* Ca2AuSb (P4/mmm, no. 123): LDA formation energy -0.90 eV/atom
* In3AlPNSb2 (Pm): BEEF-vdW formation energy -0.06 eV/atom
* CsRbLi4Bi2 (Pmm2, no. 25): r²SCAN formation energy -0.61 eV/atom
* Sr4Ir4CdInSi2 (I4mm, no. 107): PET-OMat-S (machine-learned potential) formation energy -0.48 eV/atom
* Fr2Cs2CuBr3 (Cmmm, no. 65): r²SCAN formation energy -1.40 eV/atom
* NaCaIrH6 (F-43m, no. 216): LDA formation energy -0.70 eV/atom
* Na8SeS3 (Pm-3m, no. 221): PET-OMAD-S (machine-learned potential) formation energy -1.06 eV/atom
* HfSnSi2CGe3 (Cm, no. 8): r²SCAN formation energy 0.22 eV/atom
* MgPb3S2Se2 (R3m, no. 160): HSE formation energy -0.77 eV/atom
* La2Ni3Sn (P-6m2): LDA formation energy -0.39 eV/atom
* Mo6AlGe (Pm-3, no. 200): mBEEF formation energy -0.23 eV/atom
* Y4S2TeSeH4 (C2/m): r²SCAN formation energy -1.62 eV/atom
* HfNi3 (Pm-3m, no. 221): revTPSS formation energy -0.51 eV/atom [lab value: HfNi3 (P63/mmc): formation enthalpy = -200 kJ/mol]
* CsPbTlCl6 (P312, no. 149): r2SCAN+SOC formation energy -1.34 eV/atom
* ZrTiN2 (R-3m, no. 166): GGA-PBEsol formation energy -1.88 eV/atom
* PdCuAl2 (Fm-3m): GGA-PBEsol formation energy -0.56 eV/atom
* BAl4Sb5 (Cm, no. 8): HSE formation energy -0.08 eV/atom
* AgAuIn2 (Amm2, no. 38): r2SCAN+SOC formation energy -0.14 eV/atom
* Cs2AuCl (Fm-3m, no. 225): rSCAN formation energy -1.24 eV/atom
* HfNb2N (P4/nmm, no. 129): r²SCAN formation energy -0.90 eV/atom
* AuAlSe2 (R-3m, no. 166): SCAN (remark: doubtful: it includes the strain energy of another functional's geometry) formation energy -0.60 eV/atom
* BaCaAs2 (P-6m2): LDA formation energy -1.10 eV/atom
* Cs2PbClI3Br2 (Fmm2, no. 42): PET-OMat-S (machine-learned potential) formation energy -1.16 eV/atom
* RbIrS2 (R3m): RPA@r2SCAN formation energy -0.88 eV/atom
* Cs2CdSnBr6 (Fm-3m, no. 225): MS2 (remark: doubtful: it includes the strain energy of another functional's geometry) formation energy -1.37 eV/atom
* lithium hexafluorotitanate (P-31m, no. 162): r2SCAN-L formation energy -3.37 eV/atom
* HfZrCTe (P-6m2, no. 187): HSE formation energy -1.03 eV/atom
* VWB4 (Immm, no. 71): PET-OMat-S (machine-learned potential) formation energy -0.42 eV/atom
* Ge4SSeTe2 (R3m, no. 160): r²SCAN formation energy 0.06 eV/atom
* GaB3Sb3As (Pmm2, no. 25): r²SCAN formation energy 0.19 eV/atom
* VO2 (P63mc): LDA (remark: doubtful: it includes the strain energy of another functional's geometry) formation energy -2.52 eV/atom [lab value: V2O4 (α, P21/c): formation enthalpy = -341.1 kcal/mol (298 K)]
* HfWGaC (P-3m1, no. 164): r²SCAN formation energy -0.41 eV/atom